DFT results

According to GFN1-xTB (tight binding), OsNb₁₁ in Immm, #71 (remark: without LO-TO splitting) has an ω_max(Γ) of 196 cm-1. At the MS2 level, AuBaGe₃ in I4mm, #107 (remark: doubtful: it includes the strain energy of another functional's geometry) shows a formation energy of -0.51 eV atom⁻¹. According to rev-vdW-DF2, SnZn₂Ba in R-3m, #166 has a DOS near EF (about ±0.2 eV) of 0.672 states/eV per atom and an average Fermi velocity of 4.899 10⁵ m/s. At the HISS level, SnCd₄Se₅ in I4/mmm, #139 shows a volume per atom of 23.6 Å^3/atom. At the MS0 level, Hf3MoSi2 in P2/m shows a volume per atom of 17.2 Å^3/atom. At the AM05+U level, Mg3Mn3Se4Te2 in P3m1 (+2% biaxial strain in the (0001) plane) (remark: not the ground state) shows a calculated bandgap energy of 0.80 eV. According to PET-MAD-S 1.6 (machine-learned potential), ordered Mg₀.₂₅Zn₀.₇₅S in R3m, #160 has a volume per atom of 20.3 Å^3/atom. According to rSCAN, Ga₄Sc₃HfSb₄ in I4mm, #107 has a DOS near EF (about ±0.4 eV) of 0.405 states/eV per atom. At the PET-OMAD-S (machine-learned potential) level, ordered Ge₀.₅Si₀.₅C in R3m, #160 shows a formation energy of 0.06 eV atom⁻¹. At the MACE-MPA-0 (machine-learned potential) level, Sn₂Pb₂SeTe₃ in R3m, #160 (+0.5% biaxial strain parallel to (0001)) shows a ΔE vs. the undeformed cell of 0.265 meV per atom and a mean in-plane stress σ∥ (positive = tensile) of 0.258 GPa. At the r²SCAN level, orthorhombic SnWO₄ (+0.75% biaxial strain parallel to (100)) (remark: without LO-TO splitting) shows an ω_max(Γ) of 973 cm-1. Experiment gives unstrained SnWO4 (Pnna) a highest zone-centre phonon of 778 cm⁻¹ (powder, micro-Raman spectroscopy). According to SCAN0, MgK₂H₄ in I4/mmm, #139 has a calculated bandgap energy of 5.55 eV.